## O [Cmme, #67]
rVV10 results
remark: doubtful: it relaxed to a cell whose proportions differ from the given one's by over 8%
volume per atom: 12 Å^3/atom

## ZnIn2Cl4 [C2/m, #12]
rVV10 results
min. optical phonon freq. at Γ (imag. as negative): 33.04 cm⁻¹

## KRhO2 [P-3m1, #164]
r2SCAN+D3(BJ)-ATM results
remark: without LO-TO splitting
maximum zone-center phonon frequency (no LO-TO splitting): 513 cm⁻¹

## MgRuGa [Pmmm, #47], +2.4% biaxial strain in the (100) plane
r²SCAN results
volume per atom: 19 Å^3/atom

## Ba2MgPd [R3m, #160]
PBEsol results
min. optical phonon freq. at Γ (imag. as negative): 48.49 cm⁻¹
phonon contribution to the basal-plane electrical resistivity at 300 K: 48.36 μΩ cm
ρph(300 K) along c: 56.54 μΩ cm
dimensionless electron–phonon coupling λel-ph: 0.263
mean free path of electrons at 300 K: 8.377 nm

## rocksalt PbSe [Fm-3m, #225], +0.5% biaxial strain in the (110) plane
vdW-DF-cx results
calculated direct band gap: 0.474 eV
measured: unstrained PbSe (rocksalt, Fm-3m): smallest direct gap = 0.29 eV (300 K, direct)

## RbCdP [P-6m2]
HLE16 results
CBM effective mass: 0.12 mₑ

## CaSnSeO6 [P312, #149]
r2SCAN+D3(BJ) results
ε(0): 10

## BAl2N3 [Cc, #9], -1% biaxial strain in the (100) plane
r²SCAN results
total energy per atom referenced to zero strain: 3.369 meV/atom
mean in-plane stress σ∥ (positive = tensile): -6.275 GPa

## TiPt6Pd [P4/mmm], +2% biaxial strain in the (001) plane
LDA results
density of states within about 0.2 eV of the Fermi energy: 0.985 states/eV per atom

## Sc3CuO [Pm-3m, #221]
MS0 results
E_f: -1.3 eV atom⁻¹

## As2S2Se [R-3m, #166]
SG4 results
CBM effective mass: 0.17 mₑ

## B2 CoGa [Pm-3m], at 9 GPa
SG4 results
density of states within about 0.2 eV of the Fermi energy: 0.659 states/eV per atom
Fermi velocity averaged over the Fermi surface: 2.750 10⁵ m/s

## HfPtZn4 [P6/mmm, #191]
MS2 results
remark: doubtful: it includes the strain energy of another functional's geometry
E_f: -0.4 eV atom⁻¹

## Sr2Mg2Zn2Si3Ge [C2, #5]
PET-MAD-S 1.6 (machine-learned potential) results
polycrystalline shear modulus in the Voigt-Reuss-Hill approximation: 41.06 GPa
Hill Young's modulus EH: 99.48 GPa
Hill-averaged Poisson ratio: 0.211
polycrystalline longitudinal sound velocity: 5.249 km/s
polycrystalline transverse sound velocity: 3.176 km/s
elastic-constant Debye temperature TD: 379.6 K

## HfPt5 [P2/m]
r2SCAN+rVV10 results
density of states within about 0.4 eV of the Fermi energy: 0.704 states/eV per atom

## BaSrSeSO8 [P3m1]
MACE-MPA-0 (machine-learned potential) results
volume per atom: 19 Å^3/atom

## CaAuO2 [C2/m, #12]
r²SCAN results
hole eff. mass (directional harmonic avg.): 0.618 mₑ
polycrystalline shear modulus in the Voigt-Reuss-Hill approximation: 40.68 GPa
Hill Young's modulus EH: 108.1 GPa
Hill-averaged Poisson ratio: 0.329
polycrystalline longitudinal sound velocity: 4.492 km/s

## AgAlS2 [R-3m], -1% biaxial strain in the (0001) plane
HSE06 results
calculated direct band gap: 3.051 eV
measured: unstrained AgAlS2 (I-42d): band gap = 3.13 eV (single crystal, room-temperature gap)

## MgZrPdAg [F-43m]
r²SCAN results
remark: without LO-TO splitting
maximum zone-center phonon frequency (no LO-TO splitting): 247 cm⁻¹

## KVI3 [P6_3/mmc, #194]
PBEsol+DMFT results
remark: not the ground state
highest long-lived on-site d-electron moment in the paramagnetic (PM) phase: 3.002 Bohr magnetons
maximum short-time (τ = 0) d-shell moment: 3.091 Bohr magnetons

## W5Ag [Cmmm, #65], +1% biaxial strain in the (001) plane
BEEF-vdW results
volume per atom: 17 Å^3/atom

## CdSiPSb [I212121]
PBEsol results
hole eff. mass (directional harmonic avg.): 0.151 mₑ
polycrystalline shear modulus in the Voigt-Reuss-Hill approximation: 29.00 GPa
Hill Young's modulus EH: 75.37 GPa
Hill-averaged Poisson ratio: 0.299
polycrystalline longitudinal sound velocity: 4.561 km/s

## MgBeSn2P2As2 [P1, #1], +3% biaxial strain in the (001) plane
LDA results
calculated direct band gap: 0.523 eV